DFT results

- LuIr (No. 194): optB88-vdW average volume per atom 21.7 Å³ per atom; vs measured: LuIr (Pm-3m): volume 18.50 Å³/atom (diffraction)
- HfVSi2O7 (C2), at 3 GPa: HISS average volume per atom 11.4 Å³ per atom
- TaW4 (P-1): EAM (force field) average volume per atom 16.2 Å³ per atom
- ZnPd3 (No. 139): HSE06 hybrid DFT average volume per atom 14.7 Å³ per atom
- V4MnOs5 (No. 38): r2SCAN meta-GGA average volume per atom 13.4 Å³ per atom
- ScTi2N3 (No. 164): HISS+SOC average volume per atom 9.8 Å³ per atom
- ZnHgTe2 (No. 156), ε_biax = -1.5% in the (11-20) plane: Stillinger-Weber (force field) average volume per atom 30.4 Å³ per atom
- Al3GaSe2S2 (No. 6): PET-OMat-S+D3(BJ) (machine-learned potential) average volume per atom 23.0 Å³ per atom
- CdI2-type silicon(IV) sulfide (No. 164): rev-vdW-DF2 average volume per atom 18.2 Å³ per atom; vs measured: SiS2 (I-42d): volume 21.34 Å³/atom (diffraction)
- Pb3FeNb2O9 (No. 164): MACE-MPA-0 (machine-learned potential) average volume per atom 13.9 Å³ per atom
- PdNi2AgSn2 (No. 65): HSE12s average volume per atom 17.8 Å³ per atom
- Cu2ZnGeTe4 (No. 82): BEEF-vdW average volume per atom 28.9 Å³ per atom
- CuTe2 (Pnnm): r2SCAN+D3(BJ) average volume per atom 24.4 Å³ per atom
- In2SSe2 (No. 9): PET-OMAD-S (machine-learned potential) average volume per atom 27.9 Å³ per atom
- Pd2InMg (No. 225): DFT-LDA average volume per atom 15.8 Å³ per atom
- YNbO4 (yttrium orthoniobate) (No. 216): GGA-PBEsol average volume per atom 31.8 Å³ per atom; vs measured: YNbO4 (C2/c): volume 12.22 Å³/atom (diffraction)
- Ti2W3 (No. 166): GGA-PBEsol average volume per atom 15.6 Å³ per atom
- HfZr2S2Se4 (P3m1), +0.75% biaxial strain in the (0001) plane: rVV10 average volume per atom 25.2 Å³ per atom
- GeSi6C (No. 160), at a pressure of 15 GPa: MS1 average volume per atom 16.2 Å³ per atom
- HfTa2V3C6 (No. 99): r2SCAN meta-GGA average volume per atom 10.4 Å³ per atom
- ScAl3N4 (No. 38), at a pressure of 20 GPa: GGA-PBEsol average volume per atom 10.4 Å³ per atom
- Zn2Y2Cu2As3P (Cm), -2% biaxial strain in the (001) plane: PET-OMAD-S (machine-learned potential) average volume per atom 18.2 Å³ per atom
- AsSeCl (No. 156): vdW-DF-C09 average volume per atom 23.2 Å³ per atom
- MgZnPb2As4 (No. 82): r2SCAN meta-GGA average volume per atom 27.9 Å³ per atom
- InAl3Sb2As2 (No. 8), ε_biax = +1.6% in the (010) plane: r2SCAN meta-GGA average volume per atom 28.0 Å³ per atom
- TaVSn2 (No. 107): AM05 average volume per atom 20.3 Å³ per atom
- AuAlS2 (Pccm): rev-vdW-DF2 average volume per atom 22.1 Å³ per atom
- LaCu2Zn2B (P4/mmm): HSE06 hybrid DFT average volume per atom 16.1 Å³ per atom
- Rh3Hg2Sb (No. 164): HSE06 hybrid DFT average volume per atom 16.6 Å³ per atom
- Ga4AlPSb4 (R3m): HISS average volume per atom 26.7 Å³ per atom
- Y3PdCd2 (No. 123): GGA-PBEsol average volume per atom 23.5 Å³ per atom
- Cs2AgIrCl6 (No. 164): GGA-PBEsol average volume per atom 29.1 Å³ per atom